Calculated properties

* monoclinic In₂GaAl₃As₆ (Cm): PBE0@PBE theoretical band gap 1.8 eV
* tetragonal CuGe₂ (I4/mcm), initial structure: Fmmm: PBE theoretical band gap 0.0 eV
* rhombohedral PtPdMn₄ (R3̄m): PBE (remark: not the ground state) theoretical band gap 0.0 eV
* cubic SrSnO₃: PBEsol theoretical band gap 1.4 eV; vs experiment: SrSnO3 (perovskite, Pnma): optical gap 4.06 eV
* rhombohedral SnTiO₃ (R3̄): PBE theoretical band gap 1.6 eV; vs experiment: band gap 1.82 eV (powder, diffuse reflectance)
* tetragonal CuO (P4₂/mmc), +1.5% equibiaxial strain in (001): PBE theoretical band gap 0.0 eV
* monoclinic SnGe₃Se₂S₂ (Pm), +3% equibiaxial strain in (001): rev-vdW-DF2 theoretical band gap 1.0 eV
* trigonal Bi₂TeSe (P3m1), +2.25% (0001) biaxial strain, out-of-plane dimension fixed: revPBE+D3(BJ) (remark: doubtful: the gap is so narrow that the bands may be crossed or inverted) theoretical band gap 0.1 eV
* monoclinic Hg₂Zn₂S₃Se (Pm): HSE06 theoretical band gap 1.0 eV
* GeSb2SeTe3, sheet: HSE06@PBE theoretical band gap 1.0 eV
* tetragonal MgZn₂O₃ (I4̄m2): HSE06@PBE theoretical band gap 3.2 eV; vs experiment: MgZn2O3 (alloy, P63mc): band gap 3.99 eV (film, optical transmission)
* rhombohedral ZnSiO₃ (R3m): rev-vdW-DF2 theoretical band gap 0.0 eV